{"formula": "trigonal PbMgSeTe", "sg": "P3m1, trigonal", "xc": "PBE0@PBE", "calculated minimum direct band gap [eV]": 3.078}
{"formula": "tetragonal Cd2ZnS3", "sg": "I-4m2, tetragonal", "xc": "LDA", "calculated minimum direct band gap [eV]": 1.010}
{"formula": "tetragonal zirconium(IV) selenide", "sg": "P4_2/nmc, tetragonal", "xc": "GW (G₀W₀@PBE)", "calculated minimum direct band gap [eV]": 1.081, "experiment": "ZrSe2 (P-3m1): smallest direct gap 1.61 eV"}
{"formula": "hexagonal WMoTe4", "sg": "P-6m2, hexagonal", "xc": "GW (G₀W₀@PBE)", "calculated minimum direct band gap [eV]": 1.276}